DFT results

1. Bi$_2$Te$_3$ (bismuth(III) telluride) (space group R$\bar{3}$c): DD-RSH-CAM computed smallest direct gap 0.940 eV; vs experiment: Bi2Te3 (R-3m): smallest direct gap = 0.18 eV
2. indium(III) antimonide-I, ε_[001] = +1.2%, uniaxial: PBE0 computed smallest direct gap 0.850 eV; vs experiment: unstrained InSb (zinc blende, F-43m): band gap = 0.17 eV (300 K, FTIR transmittance)
3. Ca3MoO6 (space group C2/m): r²SCAN+rVV10 computed smallest direct gap 2.783 eV
4. Na2HgSe2 (space group I4/mmm), +1.6% biaxial strain in the (001) plane, other dimensions held: GW (G0W0@r²SCAN) computed smallest direct gap 3.216 eV
5. Xe (xenon) (space group Pm$\bar{3}$n): RS-DDH computed smallest direct gap 9.741 eV; vs experiment: Xe (Fm-3m): optical gap = 8.36 eV (n=1 exciton in VUV absorption)
6. NaAuBaSe2 (space group P2/c), on the lattice of NaAuPbSe2: HSE computed smallest direct gap 3.292 eV
7. Ba$_2$H$_2$S (space group P$\bar{3}$m1), external pressure of 8 GPa: HISS computed smallest direct gap 3.395 eV
8. Cd2Zn2Se3Te (space group C2): GGA-PBEsol computed smallest direct gap 0.715 eV
9. ordered AlP$_{0.75}$As$_{0.25}$ (space group Amm2), -4.5% equibiaxial strain in (010), other strain components zero: SCAN0 computed smallest direct gap 2.431 eV
10. Cl$_5$Cs$_2$GeI (space group I4mm), +1.5% (110) biaxial strain: GGA-PBEsol computed smallest direct gap 1.074 eV
11. Al$_2$BInN$_4$ (space group P$\bar{4}$2m), +1% (001) biaxial strain: HSE03 computed smallest direct gap 2.966 eV
12. ordered Cd$_{0.8}$Hg$_{0.2}$Se$_{0.2}$Te$_{0.8}$ (space group I$\bar{4}$m2): HISS computed smallest direct gap 1.389 eV, hole mass (harmonic mean over directions) 0.230 m_e, shear modulus (Hill average) 16.57 GPa, Young's modulus (Hill average) 44.32 GPa, elastic constant C11 72.54 GPa, elastic constant C12 25.83 GPa
13. AgSSeY (space group Cmm2): HSE computed smallest direct gap 1.876 eV
14. AgAlO2 (space group P63/mmc), +0.75% biaxial strain in the (11-20) plane: M06-2X computed smallest direct gap 7.568 eV
15. Li$_2$NaO$_9$Ta$_3$ (space group P$\bar{3}$m1): HISS+SOC computed smallest direct gap 4.675 eV, hole mass (harmonic mean over directions) 1.475 m_e
16. zinc silicate-III, -1% (010) biaxial strain: HSE computed smallest direct gap 4.714 eV; vs experiment: unstrained Zn2SiO4 (willemite, R-3): band gap = 5.4 eV
17. Mg2Cd4S3Se3 (space group P3m1), +2% biaxial strain in the (0001) plane, other dimensions held: r²SCAN computed smallest direct gap 1.545 eV
18. InN$_3$Sc$_2$ (space group I4/mmm): revPBE0 computed smallest direct gap 2.401 eV
19. ordered Sr$_{0.75}$Ca$_{0.25}$O (space group Pm$\bar{3}$m), ε_[001] = -0.5%, uniaxial: HSE computed smallest direct gap 4.810 eV, energy relative to the unstrained cell 0.255 meV/atom, uniaxial stress, positive in tension -0.836 GPa
20. Ge$_3$HfO$_8$ (space group P2/m): GGA-PBEsol computed smallest direct gap 1.507 eV
21. KLiZnS2 (space group I-4m2): HSE computed smallest direct gap 3.686 eV
22. Pb$_3$SeSn$_2$Te$_4$ (space group R$\bar{3}$m): RS-DDH computed smallest direct gap 0.491 eV
23. Sc4YAlN6 (space group Amm2): WC computed smallest direct gap 0.367 eV
24. Cl$_2$LiO$_4$Sb$_3$ (space group Amm2): PBE0 computed smallest direct gap 4.199 eV, shear modulus (Hill average) 26.97 GPa, Young's modulus (Hill average) 68.87 GPa, Poisson's ratio (Hill average) 0.277, longitudinal speed of sound in a polycrystal 4.138 km/s, transverse speed of sound in a polycrystal 2.299 km/s
25. CO$_2$ (carbon dioxide) (space group C2), -3% (001) biaxial strain: r²SCAN+D3(BJ) computed smallest direct gap 8.841 eV
26. 3R-silver indium oxide, ε_[11$\bar{2}$0] = -1%, uniaxial: GGA-PBEsol computed smallest direct gap 1.011 eV; vs experiment: unstrained AgInO2 (3-layer polytype, R-3m): smallest direct gap = 3.0 eV (powder, diffuse reflectance)
27. CaTi2O4-type magnesium aluminum oxide, ε_[001] = -0.5%, uniaxial: GW (G0W0@r²SCAN) computed smallest direct gap 8.353 eV
28. Ge3Si2 (space group R-3m), +4.5% biaxial strain in the (0001) plane: HSE computed smallest direct gap 0.360 eV, energy relative to the unstrained cell 50.64 meV/atom, mean in-plane stress, positive in tension 7.723 GPa
29. Ba$_2$OP$_2$Sr$_2$ (space group I4/mmm), -1% (001) biaxial strain: HSE computed smallest direct gap 1.227 eV, energy relative to the unstrained cell 2.153 meV/atom, mean in-plane stress, positive in tension -1.242 GPa
30. ordered In$_{0.25}$Al$_{0.5}$Ga$_{0.25}$As$_{0.5}$Sb$_{0.5}$ (space group Pm), +1.5% equibiaxial strain in (010), other strain components zero: GW (G0W0@r²SCAN) computed smallest direct gap 0.729 eV
31. SrSnP2O8 (space group P-3): HISS+SOC computed smallest direct gap 7.564 eV, hole mass (harmonic mean over directions) 1.811 m_e, shear modulus (Hill average) 33.17 GPa, Young's modulus (Hill average) 81.84 GPa, elastic constant C11 106.5 GPa, elastic constant C12 9.45 GPa
32. F$_2$IK (space group P6$_3$/mmc), +1.5% (10$\bar{1}$0) biaxial strain: HSEsol computed smallest direct gap 2.859 eV, energy relative to the unstrained cell 1.085 meV/atom, mean in-plane stress, positive in tension 0.454 GPa